* SrAlGaB2O7 in R3, -3% biaxial strain in the (0001) plane: PBEsol calculated direct band gap 4.387 eV
* RbAg2YCl6 in R-3, on the lattice of KAg2YCl6: HSE06 calculated direct band gap 4.774 eV
* Cs2TiI6 in Fm-3m: BLYP calculated direct band gap 0.884 eV
* Janus SnSSe in P3m1: HSE06+D3(BJ) calculated direct band gap 2.226 eV
* GeSb2Se4 in R-3m, at 1 GPa: LDA (remark: doubtful: the k-points may have missed a band edge, or a crossing of bands) calculated direct band gap 0.374 eV
* LaS2 (lanthanum disulfide) in P21/c, on the lattice of LaSe2: PBEsol calculated direct band gap 1.178 eV
* NaGaTe2 in I4/mcm: HSE06 calculated direct band gap 1.092 eV
* RbAlTe2 in C2/c, on the lattice of CsAlTe2: LC-ωPBE calculated direct band gap 7.441 eV
* BaSrSe2O6 in R-3, +0.5% uniaxial strain along [1-100]: r2SCANh calculated direct band gap 5.781 eV
* wurtzite BAs in P63mc, +1% biaxial strain in the (10-10) plane: DD-r2SCANH calculated direct band gap 2.907 eV [expt.: unstrained BAs (zinc blende, F-43m): smallest direct gap = 4.12 eV (300 K, spectroscopic ellipsometry)]
* ScAgS2 in C2: HSE06 calculated direct band gap 2.830 eV
* BeCd3S4 in P-43m, on the lattice of BeZn3S4: PBEsol calculated direct band gap 2.309 eV
* ScAlTa2O8 in Cmmm: HSE06 calculated direct band gap 4.006 eV
* MgS (magnesium sulfide) in R3m: HSE06 calculated direct band gap 4.532 eV
* Ga5P3Sb2 in Imm2: HSE06 calculated direct band gap 0.982 eV
* BiTaO4 (bismuth tantalate) in I41/a: evGW@r2SCAN calculated direct band gap 5.155 eV [expt.: BiTaO4 (P-1): band gap = 3.06 eV (powder, UV-vis diffuse reflectance)]